[DD-RSH-CAM with spin-orbit coupling] AgBiK2 in Cmcm: calculated band gap = 1.30 eV
[r²SCAN] AgCsSe in P4/nmm: density = 5.74 g/cm³, energy above competing phases = 36 meV/atom, cohesive energy = 2.81 eV/atom
[HSE] F6LuTl in P2_1/m: calculated band gap = 4.96 eV
[HSE] HfPbS3 in Pnma: calculated least direct gap = 2.17 eV
[r²SCAN] ThCo2As2 in P4/nmm: density = 10.23 g/cm³, energy above competing phases = 9 meV/atom, cohesive energy = 5.00 eV/atom, states at Fermi level = 0.32 per eV per atom
[r2SCAN+rVV10] CsCuNa2O2 in I4/mmm: volume = 17.3 Å³/atom
[r2SCAN+D4] I8Nb3 in P3m1: energy to give off solid I = 0.90 eV per I atom
[r²SCAN] Cs2Pb2S3 in R32: magnetic moment = 0.00 μB/atom
[r²SCAN] BC2Li5 in C2/m: volume = 11.1 Å³/atom
[GGA-PBEsol] Ag5(HF2)2F8 in C2/m (remark: without LO-TO splitting): highest zone-center phonon = 1625 cm-1
[r²SCAN] NaSe3Ti2 in P-3m1: calculated band gap = 0.00 eV
[vdW-DF-cx] AgS2Sm in P-3m1: density = 6.20 g/cm³
[HSE] HgBeF4 in Cmcm: magnetic moment = 0.00 μB/atom
[a Pourbaix diagram (r2SCAN+U, with tabulated energies of ions and oxides)] Mn2ThO6 in P-31m: largest share of its atoms other than O and H that dissolve or leave as gas at pH 14 from 0.6 to 1.5 V = 67 %, volume of the solids with oxygen that it turns into where it is least stable at pH 14 from 0.6 to 1.5 V, over its own = 0.4, largest driving force to decompose in water at pH 14 from 0.6 to 1.5 V = 0.11 eV per atom
[HSE] C3K2O9Tl4 in Cm: calculated least direct gap = 4.57 eV
[r²SCAN] Cr3CsO8 in C2/m: calculated least direct gap = 1.63 eV
[r2SCAN+U] Co2O5Rb2 in C2/m: largest atomic moment = 2.77 μB, magnetisation = 0.00 T, lead of parallel spins over the best other order = -467.3 meV per magnetic atom
[r²SCAN] O12Sr3V4 in P4/mmm: density = 4.97 g/cm³, energy above competing phases = 111 meV/atom, cohesive energy = 5.94 eV/atom, states at Fermi level = 0.24 per eV per atom
[r2SCAN+U+rVV10] KMnO2 in Pmma: calculated least direct gap = 2.57 eV
[r²SCAN] CdLuNi4 in F-43m: volume = 13.7 Å³/atom
[r²SCAN] AcN2Pr in Cmmm: formation energy = -1.31 eV/atom
[r²SCAN] Bi(BF4)F2 in P-42m: formation energy = -2.78 eV/atom
[HSE] AsCsPb in Pmn2_1: calculated band gap = 0.56 eV
[r2SCAN+U] F6Hg2LiTi in C2: formation energy = -2.73 eV/atom